Computed values

According to rMS-RPBEl, an Ag_Pd center in hexagonal MgPd3Au3 (P63/m) (site fraction 1/12) (remark: doubtful: it includes the strain energy of another functional's geometry) has a ΔE_sub of 0.26 eV.
According to MS0, tetragonal CuAl3As2Se2 (P-4m2) has a theoretical widest band gap in the vicinity of the Fermi level of 1.427 eV and a theoretical energy gap between occupied and unoccupied states of 1.427 eV.
At the r2SCAN+SOC level, a V_Zn⁰ center in triclinic BaAg10Zn2 (P-1) (26-atom supercell) shows a density of states N(E) averaged over approximately EF ± 0.4 eV of 0.316 states/eV per atom.
At the SevenNet-0 (machine-learned potential) level, the rhombohedral CsLaTe2 (11-20) surface (R-3m) (11.7 Å thin film) shows a surface energy γ of 0.39 J/m^2.
According to PET-MAD-S 1.6+D3(BJ) (machine-learned potential), a free-standing 2D crystal of rhombohedral InGaSTe (R3m) (3L) has a cleavage energy Ecl of 0.35 J/m^2.
At the HSE06 hybrid DFT level, a P_Ga⁰ center (site 3 of 4) in monoclinic Ga4Al4N7P (Cm) (32-atom supercell) shows a theoretical widest band gap in the vicinity of the Fermi level of 0.759 eV and a theoretical energy gap between occupied and unoccupied states of 0.759 eV.
At the r2SCAN meta-GGA level, rhombohedral FePt4 (R-3m) shows a density of states N(E) averaged over approximately EF ± 0.4 eV of 0.952 states/eV per atom, a degree of spin polarisation around EF of -10.98 % and a largest local spin magnetic moment μ_spin of 3.215 μB.
At the HSE06 hybrid DFT level, a Nb_Pt center in fcc Pt (6.25% Nb doping) shows a density of states N(E) averaged over approximately EF ± 0.4 eV of 0.914 states/eV per atom.
According to DFT (PBEsol), orthorhombic Al3PAsSb (C222) (remark: doubtful) has a one-third of the trace of the high-frequency dielectric tensor of 10.13 and a zero-frequency electronic refractive index (directional average) of 3.183.
At the HSE06 hybrid DFT level, a neutral Ge vacancy (site 2 of 6) in Sn5Ge6Si5 (P1) (32-atom cell, from the pure elements) (remark: doubtful: it includes the strain energy of another functional's geometry) shows a defect formation energy of 1.99 eV.
At the DFT (PBEsol) level, the cubic TiFe2Si (110) surface (Fm-3m) (4.0 Å thin film) shows a largest local spin magnetic moment μ_spin of 1.012 μB.
According to HSE06 hybrid DFT, a neutral Ca interstitial in Ca2TiRh4As3 (P-4m2) (30-atom cell) has a density of states N(E) averaged over approximately EF ± 0.4 eV of 0.363 states/eV per atom.
At the r2SCAN meta-GGA level, cryolite-type Na3FeF6 shows a cell parameter a of 5.449 Å, a lattice constant b of 5.726 Å and a lattice parameter c of 9.539 Å.
At the HSE06 hybrid DFT level, the tetragonal PbClI (100) surface (P4/nmm) (11.8 Å thin film) shows a theoretical min. direct gap of 3.333 eV.
According to r2SCAN meta-GGA, an O_i⁰ center in tetragonal La4Pt (I4/m) (25-atom supercell) has a density of states N(E) averaged over approximately EF ± 0.4 eV of 1.168 states/eV per atom.
According to vdW-DF2, the orthorhombic LaRhGe2 (001) surface (Cmcm) (8.7 Å thin film) has a vacuum work function of 3.81 eV.
At the HSE06 hybrid DFT level, In (I4/mmm) shows a volume per atom of 26.6 Å³/atom. In the lab, it shows a volume of 26.02 Å³/atom (diffraction).
At the HSE06 hybrid DFT level, the (11-20) surface of LaAu2ZnGa2 (P-3m1) (8.8 Å film) shows a vacuum work function of 3.96 eV.
At the GAM level, the tetragonal Ga2Al (001) surface (P4/mmm) (12.2 Å thin film) (remark: doubtful) shows a density of states N(E) averaged over approximately EF ± 0.2 eV of 0.332 states/eV per atom.
At the HSE12s level, orthorhombic Nb5Cr (Cmmm) shows a theoretical E_gap of 0.00 eV.
According to DFT (PBEsol), a Co_Ni center in monoclinic SrNi4Cu8 (C2/m) (site fraction 1/8) has a density of states N(E) averaged over approximately EF ± 0.4 eV of 0.674 states/eV per atom, a degree of spin polarisation around EF of -14.51 %, a cell spin magnetic moment of 1.515 μB and a largest local spin magnetic moment μ_spin of 1.188 μB.
According to DFT-LDA, the (001) surface of Hf2Ir (I4/mmm) (15.6 Å film) has a density of states N(E) averaged over approximately EF ± 0.2 eV of 0.826 states/eV per atom.
According to DFT (PBEsol), the monoclinic Sc6ZnSe5 (010) surface (C2/m) (5.7 Å thin film) has a surface energy γ of 1.05 J/m^2.
According to r2SCAN meta-GGA, the (001) surface of scheelite-type KTcO4 (I41/a) (12.6 Å film) has a CBM depth below vacuum of 4.18 eV.
According to HSE06 hybrid DFT, chalcopyrite AgAlSe2 has a formation energy per atom of -0.78 eV/atom.
According to MACE-MPA-0 (machine-learned potential), orthorhombic Ba4BiI5 (Immm) (remark: without LO-TO splitting) has a highest phonon wavenumber at q = 0 (without LO–TO splitting) of 102 cm⁻¹.
According to HSE06 hybrid DFT, Cd substituting for Cu in Cu2FeSnS4 (I-42m) (1 in 8) (remark: not the ground state; doubtful: the moment doesn't fit the electron count, so bands are partly filled on this k-mesh) has a theoretical widest band gap in the vicinity of the Fermi level of 1.002 eV, a theoretical energy gap between occupied and unoccupied states of 0.000 eV, a cell spin magnetic moment of 15.75 μB and a largest local spin magnetic moment μ_spin of 3.483 μB. As measured, undoped Cu2FeSnS4 (I-42m) has a band gap of 1.3 eV.
According to HSE06 hybrid DFT, monoclinic Si2C (P2/m) has a density of states N(E) averaged over approximately EF ± 0.4 eV of 0.085 states/eV per atom.
According to PET-OMat-S (machine-learned potential), hexagonal Li2Ba2SbBi (P-6m2) has an elastic tensor component C44 of 22.73 GPa, an isotropic Poisson ratio (VRH) of 0.197, a polycrystalline longitudinal sound velocity of 3.263 km s⁻¹, a polycrystalline transverse sound velocity of 2.005 km s⁻¹ and a Debye temperature derived from elastic moduli of 204.9 K.
At the r2SCAN meta-GGA level, the rhombohedral InSbO3 (11-20) surface (R3m) (8.9 Å thin film) shows a valence band maximum below the vacuum level of 7.16 eV.
According to DFT (PBEsol), a slab model of the (100) surface of Ba2Au5Ga (roughly 10 angstroms thick, using the ordered phase's crystallographic axes, outermost gold atoms replaced by zinc) has a mean nearest-neighbor separation of 2.735 Å, a thickness d from the bottommost to the topmost atom of 8.797 Å and a shortest interatomic distance between a substituted site and the remainder of the film of 2.633 Å.
According to DFT (PBEsol), monoclinic MgTa2O6 (C2/m) has a formation energy per atom of -2.87 eV/atom.